Simulation summary

## CaSSeSr (space group R3m)
PBEsol results
cell volume per atom: 26.0 Å3/atom

## Mg4N2Se (space group Cmcm)
HSE06 results
calculated electronic band gap: 1.84 eV

## HfN6WZr4 (space group P3m1)
HSE06 results
calculated electronic band gap: 0.00 eV

## Ba2FeHfO6 (space group Fm-3m)
r2SCAN results
cell volume per atom: 13.3 Å3/atom

## Ge2SiN4 (space group Imma)
PBEsol+D3(BJ) results
calculated lowest direct bandgap: 2.381 eV

## GeSi9 (space group R3m)
PET-MAD-S 1.6 (machine-learned potential) results
min. optical phonon freq. at Γ (imag. as negative): 71.11 cm-1
lattice thermal conductivity (κxx + κyy + κzz)/3 at 300 K: 74.30 W/m-K
in-plane (⊥ c) lattice thermal conductivity at 300 K: 89.97 W/m-K
c-axis κ_lat at 300 K: 42.94 W/m-K
average lattice thermal conductivity of the isotopically pure crystal at 300 K: 81.91 W/m-K
lab value: Si0.9Ge0.1 (alloy, Fd-3m): thermal conductivity 10 W/(m K) (323 K, approximate value, thin film)

## Al2C2Sr (space group P-3m1), -1% equibiaxial strain in (0001)
LAK results
energy difference ΔE with respect to the unstrained lattice: 2.891 meV atom⁻¹
⟨σ∥⟩ (tension positive): -3.190 GPa

## Ti2VZn (space group P4/mmm)
AM05 results
calculated electronic band gap: 0.00 eV

## PtAu (space group P4/nmm)
SG4 results
heat of formation: 0.03 eV/atom

## two-layer pseudowollastonite (CaSiO3) (space group C2/c)
revPBE0 results
calculated lowest direct bandgap: 7.497 eV

## lead metastannate (space group R-3), same cell size and shape as CdSnO3
r2SCAN results
min. optical phonon freq. at Γ (imag. as negative): 103.8 cm-1

## S6SnTaTi (space group P3m1)
r²SCAN+rVV10 results
min. optical phonon freq. at Γ (imag. as negative): 22.69 cm-1

## SnGeSi6 (space group Pmm2), at 2 GPa
PBEsol results
cell volume per atom: 21.5 Å3/atom

## Mo8NbTa (space group Cmmm), +2% equibiaxial strain in (001)
r2SCAN results
maximum first-shell bond length around niobium: 2.846 Å
strain along the (001) plane normal: -1.915 %

## AlMoTaTi (space group Pmmm)
PBEsol results
remark: doubtful: it relaxed to a cell whose proportions differ from the given one's by over 8%
near-Fermi-level density of states (DOS, window half-width ≈ 0.2 eV): 0.851 states/eV per atom
Fermi-surface average of vF: 3.308 10⁵ m/s
arithmetic mean of the Voigt and Reuss shear moduli: 62.53 GPa
isotropic Young's modulus in the Voigt–Reuss–Hill (VRH) scheme: 168.0 GPa
direction-averaged Drude plasma frequency: 4.421 eV
(ρλ)_avg over directions: 10.06 10⁻¹⁶ Ω m²

## HfMnNiTi (space group P4mm)
PET-OMat-S (machine-learned potential) results
heat of formation: -0.36 eV/atom

## LaPd2Sb2Sr (space group P-3m1)
vdW-DF results
C33: 67.70 GPa
C44: 23.04 GPa
Poisson's ratio (Hill): 0.339
vL (polycrystal): 3.583 km s⁻¹
shear sound speed (polycrystalline): 1.767 km s⁻¹
θD from elastic constants: 194.5 K

## 3R-molybdenum disulfide (space group R3m), uniaxially strained by +1% along [1-100]
LDA+SOC results
cell volume per atom: 17.0 Å3/atom
lab value: unstrained MoS2 (R3m): volume 17.61 Å³/atom (diffraction)

## MgZr2Si (space group P4/mmm)
LDA results
near-Fermi-level density of states (DOS, window half-width ≈ 0.2 eV): 0.822 states/eV per atom
Fermi-surface average of vF: 3.803 10⁵ m/s

## B6MnTi2 (space group R-3m)
PBEsol results
shear sound speed (polycrystalline): 6.625 km s⁻¹
θD from elastic constants: 1079 K

## AuBa4Ga (space group P4/mmm)
MACE-MPA-0 (machine-learned potential) results
bulk modulus B0: 16 GPa

## rubidium hydrosulfide (space group Cmc21), at 3 GPa
HSE06+BSE results
binding energy Eb of the lowest-energy direct exciton: 0.588 eV
refractive index n at 589 nm with electron-hole interaction: 2.013

## BiF4K (space group I41/amd)
PBEsol results
remark: without LO-TO splitting
highest Γ-point phonon frequency: 405 cm-1

## Ge2Si2C (space group R3m), +2.4% biaxial strain in the (0001) plane, other dimensions held
HSE06 results
near-Fermi-level density of states (DOS, window half-width ≈ 0.2 eV): 0.082 states/eV per atom
energy difference ΔE with respect to the unstrained lattice: 13.02 meV atom⁻¹
⟨σ∥⟩ (tension positive): 4.896 GPa

## LaPd2Sn2 (space group C2/m)
HSEsol results
cell volume per atom: 22.4 Å3/atom

## CdHgS4Zn2 (space group P-42m)
DD-RSH-CAM results
calculated lowest direct bandgap: 2.429 eV

## wolframite-type nickel molybdate (space group P2/c)
PET-OMat-S (machine-learned potential) results
remark: not the ground state; without LO-TO splitting
highest Γ-point phonon frequency: 803 cm-1
lab value: highest zone-centre phonon 852 cm⁻¹ (polycrystal, 295 K, Raman spectroscopy)

## Ge4P4Ru (space group P1), +1.5% equibiaxial strain in (001)
PET-MAD-S 1.6 (machine-learned potential) results
energy difference ΔE with respect to the unstrained lattice: 4.869 meV atom⁻¹
⟨σ∥⟩ (tension positive): 2.789 GPa

## Sn2Zn (space group Fm-3m)
r²SCAN+rVV10 results
cell volume per atom: 24.5 Å3/atom

## Pb5Se4Te (space group C2/m), -0.75% uniaxial strain along [001]
PBEsol results
cell volume per atom: 29.3 Å3/atom

## InP (space group Cmc21)
r2SCAN results
length of lattice vector a: 4.171 Å
unit-cell edge length b: 7.219 Å
lattice parameter c: 6.845 Å
crystallographic density Dx: 4.699 g/cm^3
average nearest-neighbor distance: 2.556 Å
average distance between P and its 4 nearest neighbours: 2.558 Å
lab value: InP (F-43m): density 4.787 g/cm³ (300 K)

## CoGaMnW (space group I4/mmm)
r2SCAN results
bulk modulus B0: 244 GPa